DFT results

- Ti₄N in Pm3̄m, fixed Zr₄N cell: HSE06 hybrid DFT near-EF spin polarization -9.66 %, largest local spin magnetic moment μ_spin 1.578 μB
- LuAlTa₂O₈ in Cmmm: GGA-PBEsol hole effective mass mh* harmonically averaged over directions 2.774 mₑ, isotropic shear modulus μ (Hill approximation) 97.65 GPa, isotropic Young's modulus in the Voigt–Reuss–Hill (VRH) scheme 252.3 GPa, νH 0.292, longitudinal sound speed in the polycrystalline material 6.320 km/s
- AlN, (112̄0) in-plane biaxial strain of -2.25%, no out-of-plane cell relaxation: MEAM (force field) total energy per atom referenced to zero strain 17.81 meV/atom, mean in-plane stress σ∥ (positive = tensile) -12.57 GPa
- MgAl2O4 spinel in Fd-3m, +2.4% uniaxial strain along [111]: r2SCAN meta-GGA (remark: without LO-TO splitting) maximum zone-center phonon frequency (no LO-TO splitting) 757 cm^-1 [experiment: unstrained MgAl2O4 (cubic spinel, Fd-3m): highest zone-centre phonon = 768 cm⁻¹ (single crystal, confocal Raman)]
- Al₃InAs₄ in P4̄3m, external pressure of 3 GPa: BLYP lowest optical phonon frequency at Γ (imaginary shown as negative) 71.10 cm^-1, birefringence n∥ − n⊥ relative to the optic axis 0.000
- TiNbCN in R3̄m: r2SCAN meta-GGA length of lattice vector a 3.086 Å, lattice parameter c 30.40 Å, mass per unit volume 6.627 g/cc, average nearest-neighbor distance 2.166 Å
- Zn2Si2P3Sb in C2: r2SCAN+rVV10 (remark: doubtful: it includes the strain energy of another functional's geometry) enthalpy of formation -0.25 eV atom⁻¹
- LiCaRuGa₃ in R3m, biaxially strained by -1.5% in the (0001) plane: PET-OMAD-S (machine-learned potential) lowest optical phonon frequency at Γ (imaginary shown as negative) 101.2 cm^-1
- In3Ga2B2P7 in R3m: PET-OMat-S (machine-learned potential) isotropic shear modulus μ (Hill approximation) 38.85 GPa, isotropic Young's modulus in the Voigt–Reuss–Hill (VRH) scheme 99.17 GPa, C11 112.3 GPa, C12 51.15 GPa, C13 41.15 GPa, C33 184.2 GPa
- BaCaMg in Imma: AM05 N(E) within ~0.2 eV of EF 1.225 states/eV per atom
- Mg2Zn2S3Te in Amm2: r2SCAN meta-GGA largest Zn–ligand distance in the first coordination shell 2.587 Å
- CsRbGeF4Br2 in I-4m2: HSE06 hybrid DFT calculated band gap 5.34 eV
- Fr₂RbK₃H₆ in Cm: r2SCAN meta-GGA static dielectric constant κ 8.9
- ScAlN2 in Pmmn: HSE12 calculated smallest direct gap 2.385 eV
- BeCd3O4 in I-42m, on the lattice of BeZn3O4: HISS calculated band gap 2.77 eV
- α-quartz SiO₂ in P3₂21, (0001) in-plane biaxial strain of +2%, no out-of-plane cell relaxation: r2SCAN meta-GGA total energy per atom referenced to zero strain 2.767 meV/atom, mean in-plane stress σ∥ (positive = tensile) 1.697 GPa
- Nb6PtAg in Pm-3: r2SCAN+rVV10 N(E) within ~0.2 eV of EF 1.163 states/eV per atom
- Mn₂B in I4/mcm, biaxially strained by +2% in the (100) plane: HSE06 hybrid DFT mean atomic volume 8.5 A^3/atom [experiment: unstrained Mn2B (I4/mcm): volume = 9.29 Å³/atom (diffraction)]
- LiMoOsGa in F4̄3m: r2SCAN meta-GGA enthalpy of formation -0.24 eV atom⁻¹
- Pd₆Au₂Zn₃Cd in I4mm: HSE06 hybrid DFT calculated band gap 0.00 eV
- In₈P₇As in P3m1: GGA-PBEsol (remark: without LO-TO splitting) maximum zone-center phonon frequency (no LO-TO splitting) 330 cm^-1
- Cu₂STe in R3m: BEEF-vdW mean atomic volume 21.8 A^3/atom
- ZrPt₂In in Fm3̄m: SCAN calculated band gap 0.00 eV
- Ge₂SSe₃ in Cm, (001) in-plane biaxial strain of -3.6%, no out-of-plane cell relaxation: r2SCAN+D3(BJ) (remark: doubtful) total energy per atom referenced to zero strain 16.37 meV/atom